First-principles data

1. La3AsS6 (space group Cmc21): DFT-r2SCAN average volume per atom 28 Å3/atom
2. CuCd2GaSe4 (space group I-42m): DFT-r2SCAN average volume per atom 25 Å3/atom
3. BaRuGa3 (space group Pm-3m): DFT-r2SCAN average volume per atom 23 Å3/atom
4. UAl5 (space group Cmmm): DFT-r2SCAN average volume per atom 18 Å3/atom
5. VCoSi (space group Pnma): DFT-r2SCAN average volume per atom 12 Å3/atom; vs experimental value: volume = 12.23 Å³/atom (293 K, diffraction)
6. ZrGa3 (space group I4/mmm): DFT-r2SCAN average volume per atom 17 Å3/atom; vs experimental value: volume = 17.21 Å³/atom (diffraction)
7. BiSbOS2 (space group P4/nmm): r2SCAN+D4 average volume per atom 21 Å3/atom
8. wurtzite CdS (space group P63mc): DFT-r2SCAN average volume per atom 25 Å3/atom; vs experimental value: volume = 25.12 Å³/atom (diffraction)
9. ramsdellite-type titanium dioxide, spin-unpolarized: DFT-r2SCAN average volume per atom 11 Å3/atom; vs experimental value: TiO2 (Pnma): volume = 11.43 Å³/atom (diffraction)
10. Ni15Zn4Ge (space group P4/mmm): DFT-r2SCAN average volume per atom 11 Å3/atom
11. Ce3Al4Si6 (space group P-3m1): DFT-r2SCAN average volume per atom 21 Å3/atom
12. Sc32AlN32 (space group P-43m), no spin: DFT-r2SCAN average volume per atom 11 Å3/atom
13. LiDyO2 (space group P21/c): DFT-r2SCAN average volume per atom 13 Å3/atom; vs experimental value: volume = 13.18 Å³/atom (diffraction)
14. ScPd7As2 (space group I4/mmm): DFT-r2SCAN average volume per atom 16 Å3/atom
15. La3IrCd3 (space group Fd-3m): DFT-r2SCAN average volume per atom 28 Å3/atom
16. TiCr2AlC2 (space group P63/mmc): DFT-r2SCAN average volume per atom 11 Å3/atom
17. MnCoAl5 (space group P4/mmm): DFT-r2SCAN average volume per atom 15 Å3/atom
18. antiperovskite Nd3TlN: DFT-r2SCAN average volume per atom 25 Å3/atom
19. Ag2SiS3 (space group P21/c): r2SCAN+D4 average volume per atom 21 Å3/atom
20. CuGa2SbTe2 (space group I-4m2): DFT-r2SCAN average volume per atom 28 Å3/atom
21. Sc2Zr5O13 (space group R3): DFT-HSE06 average volume per atom 11 Å3/atom
22. Hf3Ir2In3 (space group P-62m): DFT-r2SCAN average volume per atom 20 Å3/atom
23. La3SbO (space group Pm-3m): r2SCAN+rVV10 average volume per atom 25 Å3/atom
24. SrBi2O6 (space group P-31m): r2SCAN+rVV10 average volume per atom 16 Å3/atom; vs experimental value: volume = 15.77 Å³/atom (diffraction)
25. GdBiTe3 (space group R3m): DFT-r2SCAN average volume per atom 36 Å3/atom
26. Ag4Zn3 (space group I4/mmm): r2SCAN+rVV10 average volume per atom 15 Å3/atom
27. Ti2ZnN (space group P63/mmc): r2SCAN+rVV10 average volume per atom 13 Å3/atom
28. SrTi2O5 (space group Pmmn): DFT-r2SCAN average volume per atom 14 Å3/atom; vs experimental value: SrTi2O5 (Cmm2): volume = 24.65 Å³/atom (diffraction)
29. Pt64B (space group Fm-3m), no spin: DFT-r2SCAN average volume per atom 15 Å3/atom
30. 6H-Ba3ZnSb2O9: DFT-r2SCAN average volume per atom 14 Å3/atom; vs experimental value: volume = 14.29 Å³/atom (diffraction)
31. CaMgBi (space group P4/nmm): r2SCAN+rVV10 average volume per atom 28 Å3/atom
32. CaCuSi2 (space group P21/m): DFT-r2SCAN average volume per atom 18 Å3/atom